Calculated properties

HSEsol gives a sheet of CoBr2 (two layers, parallel, Br over Br) (remark: doubtful: the run may have ended in a false, metastable or unconverged electronic or spin state) a theoretical E_gap of 3.20 eV. MS2 predicts that monoclinic NbWGeSi₃ (space group Cm) has a theoretical E_gap of 0.00 eV. HSE06@PBE gives a 2D sheet of molybdenum(IV) selenide (MoSe₂) (bilayer, one layer rotated by 180°, Se directly above Se) an ionization energy of 5.46 eV. PBEsol gives SnPtSe2S2 (space group Cm) (1 + 1 superlattice) an effective mass of electrons of 0.36 m_e. PBEsol+D3(BJ) predicts that a sheet of GeSSe (remark: doubtful) has an ionization energy of 5.97 eV. SevenNet-0 (machine-learned potential) predicts that tetragonal SnPbGeSi (space group P4̄m2) (2:2 superlattice) has a bulk modulus K of 51 GPa. PBE gives CuAu-ordered Ga2AsP (space group P-4m2) a V/N of 22.2 Å³/atom. PBE+D3(BJ) gives monoclinic SbAsS₂I₂ (space group P2₁/m) (2:2 superlattice) a V/N of 27.8 Å³/atom. HSE06 predicts that a 2D sheet of cadmium(II) fluoride (CdF₂) (bilayer, one layer rotated by 180°, F directly above F) has an ionization energy of 10.37 eV. MACE-MPA-0 (machine-learned potential) predicts that cubic perovskite lanthanum titanium trioxide has an E_f of -3.34 eV per atom. PBEsol predicts that trigonal TaSnC₂ (space group P3m1) (2:2 superlattice) has a ρ of 9.049 g/cm3, an average nearest-neighbor distance ⟨dNN⟩ of 2.112 angstrom, a cell length a of 3.466 angstrom, a lattice parameter c of 11.42 angstrom, an average nearest-neighbor distance around Ta (CN = 4) of 2.100 angstrom and an average nearest-neighbor distance around Sn (CN = 4) of 2.159 angstrom. HSE06@PBE predicts that a sheet of PtSe2 (two layers, parallel, Se over Pt) has a theoretical E_gap of 1.03 eV. r²SCAN+SOC gives orthorhombic La₆LuSc (space group Pmm2) (1:1 superlattice) a density of states within about 0.4 eV of the Fermi energy of 1.555 states/eV per atom. HSE06@PBE gives a sheet of InGaSSe (two layers, turned 180°, Se over Ga) (remark: doubtful) an ionization energy of 6.39 eV. r²SCAN+rVV10 predicts that a 2D sheet of molybdenum(IV) telluride (MoTe₂) (bilayer, one layer rotated by 180°, Te at the hollow site) has a theoretical E_gap of 1.14 eV. PBEsol predicts that HfTiBC (space group Pc) (2 + 2 superlattice) has a density of states within about 0.4 eV of the Fermi energy of 0.311 states/eV per atom. WC gives tetragonal FePdNiPt (space group P4/mmm) (1:1 superlattice) a density of states within about 0.4 eV of the Fermi energy of 0.949 states/eV per atom, a spin polarization near the Fermi level of -54.74 % and a maximum spin magnetic moment on a single atom of 3.118 Bohr magnetons. PBE+D3(BJ) predicts that trigonal SnGeS₂Se₂ (space group P3m1) (2:2 superlattice) has a Voigt–Reuss–Hill shear modulus of 21.12 GPa, a polycrystalline Young's modulus (Hill) of 53.21 GPa, an elastic stiffness c11 of 118.2 GPa, an elastic stiffness c12 of 36.01 GPa, an elastic stiffness c13 of 16.91 GPa and an elastic stiffness c33 of 31.38 GPa. PBE gives tetragonal VCoCuAl (space group P4mm) an E_f of -0.21 eV per atom. As measured, MnAs (hexagonal NiAs-type, P63/mmc) has a saturation moment per atom of 1.7 μB (single crystal, 0 K, magnetization). PBEsol gives orthorhombic manganese monoarsenide (MnAs) (space group Pnma) a magnetic moment of 0.80 μB/atom. Experimentally, NiS (P63/mmc) has a formation enthalpy of -92.8 kJ/mol (NiAs type, 298 K). r²SCAN+rVV10 predicts that α-nickel monosulfide (space group P6₃/mmc) (remark: doubtful: it includes the strain energy of another functional's geometry) has an E_f of -0.43 eV per atom. rev-vdW-DF2 predicts that trigonal TaNbSeSTe₂ (space group P3m1) (1:1 superlattice) (remark: doubtful: the average over energy may be far from the value at the Fermi level itself, and can even change the other way) has a density of states within about 0.4 eV of the Fermi energy of 0.755 states/eV per atom. rSCAN gives TiWCo4Al2 (space group P4/mmm) (1 + 1 superlattice) a density of states within about 0.4 eV of the Fermi energy of 0.395 states/eV per atom, a spin polarization near the Fermi level of 82.54 % and a maximum spin magnetic moment on a single atom of 1.156 Bohr magnetons. LDA predicts that orthorhombic HfFeNi (space group Imma) (1:1 superlattice) has a density of states within about 0.4 eV of the Fermi energy of 1.114 states/eV per atom, a spin polarization near the Fermi level of -31.45 % and a maximum spin magnetic moment on a single atom of 1.505 Bohr magnetons. PBE predicts that trigonal ScNb (space group P3̄m1) (4:4 superlattice) has a ρ of 5.380 g/cm3, an average nearest-neighbor distance ⟨dNN⟩ of 2.967 angstrom, a cell length a of 3.193 angstrom, a lattice parameter c of 19.28 angstrom, an average nearest-neighbor distance around Sc (CN = 12) of 3.194 angstrom and an average nearest-neighbor distance around Nb (CN = 12) of 3.036 angstrom. PBE+D3(BJ) gives trigonal ZrSnSSe₃ (space group P3m1) (2:2 superlattice) an E_f of -0.91 eV per atom. r2SCAN predicts that a 2D sheet of PtSSe (bilayer, parallel stacking, S over Pt) (remark: doubtful) has an ionization energy of 5.15 eV. PBEsol predicts that trigonal YInAlN₃ (space group P3m1) has a reciprocal of the direction-averaged inverse hole effective mass of 0.710 m_e. PBEsol gives monoclinic ScTlSeS (space group P2/m) (1:1 superlattice) a ρ of 6.331 g/cm3, an average nearest-neighbor distance ⟨dNN⟩ of 2.751 angstrom, a cell length a of 6.606 angstrom, a unit-cell edge length b of 3.818 angstrom, a lattice parameter c of 7.816 angstrom and a lattice angle β of the conventional cell of 106.5 °. PET-OMat-S (machine-learned potential) predicts that tetragonal Al₂Ga₂P₂AsSb (space group P4̄) (2:2 superlattice) has a Debye temperature derived from elastic moduli of 364.3 K. PBE predicts that tetragonal Ag₄TiS₄ (space group I4̄2m) (remark: doubtful: it includes the strain energy of another functional's geometry) has an E_f of -0.46 eV per atom. PBEsol+D3(BJ) predicts that a sheet of GaSe has an ionization energy of 5.81 eV.